Simulation summary

In the lab, unstrained BiVO4 (monoclinic scheelite (clinobisvanite), C2/c) shows a highest zone-centre phonon of 826 cm⁻¹ (powder, Raman spectroscopy).
Task: estimate the GGA-PBEsol result for BiVO4 (space group C2/m) (fixed InVO4 cell) (remark: without LO-TO splitting).
Answer: ω_max(Γ) 939 1/cm

Task: estimate the MACE-MPA-0 (machine-learned potential) result for Ta2Mn (space group I4/mcm).
Answer: enthalpy of formation -0.10 eV/atom

Task: estimate the r2SCAN+SOC result for CsZnAlF6 (space group P312).
Answer: enthalpy of formation -3.29 eV/atom

Task: estimate the HISS result for Ir2AgAuSn8 (space group I4/mmm).
Answer: cell volume per atom 22.8 A^3/atom

Task: estimate the TASK result for LuZnPO (space group R-3m).
Answer: calculated E_g^dir 2.177 eV

Q: What does DFT-LDA give for NbRuPd (space group P6_3/mmc)?
A: The DOS within ~0.2 eV of E_F is 0.696 states/eV per atom.

Q: What does MACE-MPA-0+D3(BJ) (machine-learned potential) give for VS2IBr (space group P-1) (on the lattice of NbS2IBr)?
A: The lowest optical phonon frequency at Γ (imaginary shown as negative) is 50.85 1/cm.

Q: What does GGA-PBEsol give for HfTi2N (space group Cmmm)?
A: The cell volume per atom is 14.4 A^3/atom.

Task: estimate the r²SCAN result for Mg4ZnS2Se3 (space group Imm2) (remark: without LO-TO splitting).
Answer: ω_max(Γ) 369 1/cm

Task: estimate the HSE result for FeNi4 (space group Immm) (+3% (100) biaxial strain, out-of-plane dimension fixed).
Answer: calculated energy band gap 0.00 eV

In the lab, Ga2O3 (C2/m) shows a band gap of 4.8 eV.
Q: What does HSE give for Ga2O3 (space group R3m)?
A: The calculated energy band gap is 3.72 eV.

As measured, Cd0.25Zn0.75S (alloy, P63mc) has a band gap of 3.2 eV (film, optical absorption).
Q: What does DD-RSH-CAM give for CdZn3S4 (space group Amm2)?
A: The calculated energy band gap is 3.46 eV.